Simulation summary

Q: What does MS0 give for Na2ScSbS4 (P2/m)?
A: The theoretical bandgap is 1.8 eV.

Task: estimate the DFT-LDA result for Ga₄In₂PSb₅ (P3m1) ((112̄0) biaxial strain, ε = +1.2%).
Answer: theoretical bandgap 0.0 eV

Task: estimate the r2SCAN+rVV10 result for MgCd₃SSe₃ (R3m) ((0001) biaxial strain, ε = +1%).
Answer: theoretical bandgap 1.3 eV

Q: What does GW (G0W0@HSE06) give for Ba₃SrNb₂O₉ (P3̄m1) (+3% strain along [112̄0], no Poisson relaxation)?
A: The theoretical bandgap is 4.9 eV.

Q: What does r2SCAN meta-GGA give for AgCu2Bi (Pmmn)?
A: The theoretical bandgap is 0.0 eV.

Task: estimate the r2SCAN0+SOC result for Ga₅PAsSb₃ (R3m) ((101̄0) biaxial strain, ε = -0.8%).
Answer: theoretical bandgap 0.7 eV

Experimentally, unstrained TeO2 (P43212) has a band gap of 3.69 eV (powder, 295 K, diffuse reflectance).
Task: estimate the HSE06 hybrid DFT result for TeO₂ (Fdd2) ((001) plane strained biaxially by +3%, remaining dimensions unchanged).
Answer: theoretical bandgap 4.2 eV

Task: estimate the GLLB-SC result for ordered ZnS₀.₇₅Se₀.₂₅ (Pmm2).
Answer: theoretical bandgap 3.1 eV

Q: What does BEEF-vdW give for HfTiGe₂O₈ (I4̄)?
A: The theoretical bandgap is 2.6 eV.

Task: estimate the HSE06 hybrid DFT result for CuIn₂Cl₄ (C2/m).
Answer: theoretical bandgap 0.0 eV

Q: What does HSE06 hybrid DFT give for Cr₄Ru (I4/m) ((001) biaxial strain, ε = -2%)?
A: The theoretical bandgap is 0.0 eV.

Task: estimate the PBEsol+DMFT result for Ti₃S₃Se₂Te (R3).
Answer: theoretical bandgap 0.0 eV

Task: estimate the PBEsol0 result for GaAl₃AsSb₃ (R3m) (under uniaxial strain of -3% in the [11̄00] direction).
Answer: theoretical bandgap 1.4 eV

Task: estimate the r2SCAN+rVV10 result for MoTi₂SiC₄ (P3m1).
Answer: theoretical bandgap 0.0 eV

Q: What does r2SCAN+D4 give for K₂AuCuSe₂ (C2/m)?
A: The theoretical bandgap is 1.6 eV.

Task: estimate the DFT-LDA result for Mg₃BeN₂O (P4/mmm).
Answer: theoretical bandgap 1.4 eV